DFT results

Task: estimate the r2SCAN result for Ga1 In3 O16 V4 (C2, monoclinic).
Answer: computed band-gap energy 1.99 eV

Q: What does HSEsol give for LiLa2FeO6 (R-3) (-1% biaxial strain in the (11-20) plane) (remark: not the ground state)?
A: The computed band-gap energy is 2.50 eV.

Q: What does r2SCAN give for Nb1 O4 Sc1 (Cmmm, orthorhombic) (remark: without LO-TO splitting)?
A: The highest optical phonon frequency at Γ is 804 cm-1.

Task: estimate the rVV10 result for MgZn2Cl6 (C2/m) (-0.75% biaxial strain in the (001) plane).
Answer: average electron effective mass 0.40 m0

Task: estimate the r2SCAN result for wilkmanite (Ni3Se4) (C2/m, monoclinic).
Answer: E_f -0.32 eV atom⁻¹

Q: What does r2SCAN give for Hg3 S1 Se2 (P3m1, trigonal) (+2% [0001] uniaxial strain, lateral dimensions fixed)?
A: The average nearest-neighbor distance ⟨dNN⟩ is 2.650 Å, the shortest Se–neighbor distance in the first coordination shell is 2.682 Å and the first-shell Se bond distance (max.) is 2.720 Å.

Task: estimate the HSE06 result for Lu3O (P63/mcm).
Answer: density of states N(E) averaged over approximately EF ± 0.2 eV 0.636 states/eV per atom

Task: estimate the PBEsol result for Sc2PAs (R-3m).
Answer: mean atomic volume 19.0 Å³ per atom

Q: What does PBEsol give for Al4 S2 Se3 (C2/m, monoclinic)?
A: The density of states N(E) averaged over approximately EF ± 0.2 eV is 0.218 states/eV per atom.

Task: estimate the ωB97X result for C4 N4 Ni1 Zn1 (P4_2/mcm, tetragonal) (6 GPa).
Answer: computed band-gap energy 10.10 eV

Q: What does PBEsol give for S1 Ti1 (P-6m2, hexagonal) ((11-20) in-plane biaxial strain of +1.6%)?
A: The mean atomic volume is 14.6 Å³ per atom.
Experiment gives unstrained S1 Ti1 (R-3m) a volume of 14.86 Å³/atom (diffraction).

Q: What does EAM (force field) give for Co4 Ni3 Pd1 (P2/m, monoclinic)?
A: The mean atomic volume is 11.6 Å³ per atom.

Q: What does r2SCAN give for Cr5 Cs1 Se8 (C2/m, monoclinic)?
A: The net magnetization is 1.07 μB/atom.

Q: What does EAM (force field) give for Co1 Ni2 Ta1 (I4/mmm, tetragonal)?
A: The GH is 80.13 GPa, the Young's modulus (Voigt–Reuss–Hill average) is 214.1 GPa, the relative total energy (Amm2 phase taken as zero) is 17.26 meV atom⁻¹ and the isotropic Poisson ratio (VRH) is 0.336.

Task: estimate the HSE06 result for gamma-MnS (P6_3mc, hexagonal) (FM configuration).
Answer: net magnetization 2.50 μB/atom

Q: What does PBEsol give for WFe3Si2 (P4/mmm)?
A: The mean atomic volume is 11.1 Å³ per atom.